[PBEsol] diaspore (HAlO2) [Pnma]: calculated density = 3.409 g cm⁻³, mean nearest-neighbor separation = 1.368 Å, unit-cell parameter a = 9.412 Å, lattice constant b = 2.847 Å, c lattice constant = 4.362 Å, ⟨d⟩ from the Al site to its 6 NNs = 1.917 Å; vs lab value: density 3400 kg/m³ (diaspore, α, 298 K), a = 9.421, b = 2.845, c = 4.401 Å (diffraction, on the paper's own axes)
[LDA (VWN)+U] CoF₄Ni [Cmmm, No. 65], (001) plane strained biaxially by +3.6%, remaining dimensions unchanged: largest local spin magnetic moment μ_spin = 2.747 μ_B
[PBEsol] β-Ge₃N₄ [P6₃/m, No. 176] (remark: without LO-TO splitting): maximum zone-center phonon frequency (no LO-TO splitting) = 890 cm-1; vs lab value: Ge3N4 (Fd-3m): highest zone-centre phonon 856 cm⁻¹ (powder, Raman spectroscopy)
[PBE+D3(BJ)] I₄Zr [C2/c, No. 15], under biaxial strain of -0.75% in the (001) plane: strain energy E_s = 0.341 meV/atom, mean in-plane normal stress in the tension-positive convention = -0.181 GPa
[AM05] CoCuNiRh [Pmm2, No. 25], Pmm2 site ordering, fraction of unlike pairs = 100%: net magnetic moment μ = 0.84 μB per atom
[PBEsol] CdO₃Sn [R32, No. 155], under biaxial strain of +1.5% in the (0001) plane: strain energy E_s = 5.168 meV/atom, mean in-plane normal stress in the tension-positive convention = 4.267 GPa
[PBEsol] C14 Laves phase Fe₂Nb [P6₃/mmc, No. 194]: net magnetic moment μ = 0.72 μB per atom
[optB88-vdW] Sc2AlGa3N6 [Cm], at 1.5 GPa: calculated lowest direct bandgap = 1.969 eV
[LAK] AgNb [P4/mmm, No. 123], under biaxial strain of -3% in the (001) plane: density of states within about 0.2 eV of the Fermi energy = 0.743 states/eV per atom, mean Fermi velocity ⟨v_F⟩ = 6.245 10⁵ m/s
[PBE] InAlO3 [P63/mmc]: mean atomic volume = 11.3 A^3/atom
[PBE+rVV10L] Cd2SSe [P-4m2], -3.6% biaxial strain in the (001) plane: directionally averaged hole effective mass (harmonic mean) = 0.181 m_0
[PET-OMAD-S (machine-learned potential)] Bi₂Ge₂STe₄ [Cm, No. 8]: mean atomic volume = 30.3 A^3/atom
[PBEsol] LiLu₂Pt [Fm-3m, No. 225], -0.8% axial strain in the [001] direction: calculated E_gap = 0.00 eV
[PBEsol] Co₃NiSi₄ [R3, No. 146], under biaxial strain of -1% in the (0001) plane: mean atomic volume = 10.5 A^3/atom
[LAK] Al₃InO₆ [R3, No. 146]: calculated E_gap = 4.51 eV
[PBEsol] HfO₈Si₂Zr [I-4m2, No. 119], under biaxial strain of -3% in the (001) plane: (001) out-of-plane strain = 2.212 %
[r2SCAN+D4] CuS [P4₂/mmc, No. 131], -3% axial strain in the [110] direction: mean atomic volume = 17.6 A^3/atom; vs lab value: unstrained CuS (P63/mmc): volume 16.97 Å³/atom (diffraction)
[HSE06@PBE] GaIn₃Se₄ [P3m1, No. 156], under biaxial strain of +1% in the (10-10) plane: calculated lowest direct bandgap = 0.885 eV
[PBE] PtCo2Al6 [P4/mmm], at 2 GPa: mean atomic volume = 15.7 A^3/atom
[LDA] Cs₂S₃ [Cmc2₁, No. 36], under biaxial strain of +2% in the (010) plane (remark: without LO-TO splitting): maximum zone-center phonon frequency (no LO-TO splitting) = 447 cm-1
[PBE] Nb2CSi [Pmmn], at 12 GPa: density of states within about 0.2 eV of the Fermi energy = 0.569 states/eV per atom
[LDA] GeMgO₂ [P4mm, No. 99], at 6 GPa: directionally averaged hole effective mass (harmonic mean) = 0.672 m_0
[mBJ] cubic PbTiO3 [Pm-3m]: calculated lowest direct bandgap = 2.293 eV
[HSE06@PBE] AlGaIn₂O₆ [Cm, No. 8], +2.25% axial strain in the [010] direction: calculated E_gap = 3.47 eV
[PBEsol] WGe2 [I4/mmm], at 4.5 GPa: mean atomic volume = 14.6 A^3/atom
[PBEsol] GaInSb₂ [P1, No. 1], Cm site ordering, fraction of unlike pairs = 58%: mean atomic volume = 31.6 A^3/atom
[PBE] AsCdGeN [P3m1, No. 156], at 1 GPa: calculated E_gap = 0.00 eV
[PBE] Mg₄STe₃ [P-4m2, No. 115], under biaxial strain of +1.5% in the (001) plane: strain energy E_s = 1.507 meV/atom, mean in-plane normal stress in the tension-positive convention = 0.514 GPa
[r2SCAN] PbCaZr2O6 [P4/mmm]: mean atomic volume = 14.2 A^3/atom
[PET-OMat-S (machine-learned potential)] Al₅Co [P2/m, No. 10], under biaxial strain of +1% in the (001) plane: mean atomic volume = 14.8 A^3/atom
[PBEsol] WNbCN [I-4m2]: calculated density = 12.08 g cm⁻³, mean nearest-neighbor separation = 2.168 Å, unit-cell parameter a = 4.364 Å, c lattice constant = 8.742 Å, ⟨d⟩ from the Nb site to its 6 NNs = 2.191 Å
[r2SCAN] HfZr3O8 [Pmmm]: formation energy = -3.78 eV/atom